Simulation summary

Experiment gives Ga2O3 (C2/m) a band gap of 4.6 eV (beta, monoclinic, powder, 300 K, diffuse reflectance). beta-gallia (C2/m) was studied in mBJ, where its calculated energy band gap equals 4.20 eV.
Within GFN1-xTB (tight binding), SnSiGe2 (Cm) (-1% uniaxial strain along [100]) is found to have a strain-induced change in total energy of 0.708 meV per atom and a uniaxial tensile stress (negative in compression) of -0.896 GPa.
Within DFT (r2SCAN), KCo₃Al₈O₁₇ (R3m) is found to have a highest spin magnetic moment among all atomic sites of 0.000 Bohr magnetons.
MoReS₄ (P6̄m2) (under 2 GPa pressure) was studied in rev-vdW-DF2, where its net magnetization equals 0.00 Bohr magnetons per atom.
Experimentally, ThTi2O6 (C2/c) has a = 10.799, b = 8.57, c = 5.192 Å (single crystal, single-crystal XRD, on the paper's own axes). Experimentally, unstrained ThTi2O6 (α, C2/c) has a density of 6.462 g/cm³ (single crystal, from lattice constants, X-ray). ThTi₂O₆ (thorium titanate) (C2/c) (uniaxially strained by -0.5% along [010]) was studied in DFT (r2SCAN), where its unit cell dimension a equals 10.83 Å, its length of lattice vector b equals 8.551 Å, its c equals 5.209 Å, its ρ equals 6.437 g cm⁻³, its mean nearest-neighbour (NN) spacing equals 1.957 Å and its min. Ti–1NN distance equals 1.862 Å.
wurtzite beryllium telluride was studied in DFT (PBE), where its static dielectric constant κ equals 8.4.
In4Se3S (P3m1) was studied in rev-vdW-DF2, where its average volume per atom equals 29.2 Å3/atom.
In₃GaSe₂S₂ (P3m1) (biaxially strained by -1% in the (0001) plane) was studied in PBEsol+D3(BJ), where its electron effective mass m* equals 0.11 m0.